Simulation summary

1. RbHS (rubidium hydrosulfide) (No. 63), -2% (001) biaxial strain: r2SCAN+D3(BJ) cell volume per atom 24.4 Å3/atom
2. ordered AlP0.5As0.5 (No. 156), -1.5% strain applied along the [0001] axis: GFN1-xTB (tight binding) cell volume per atom 21.3 Å3/atom
3. Ir4Cu3 (No. 146), under 5 GPa: hybrid DFT (HSE06) cell volume per atom 13.0 Å3/atom
4. rutile niobium dioxide: DFT (PBEsol) cell volume per atom 11.7 Å3/atom; vs measured: NbO2 (I41/a): volume 11.69 Å³/atom (diffraction)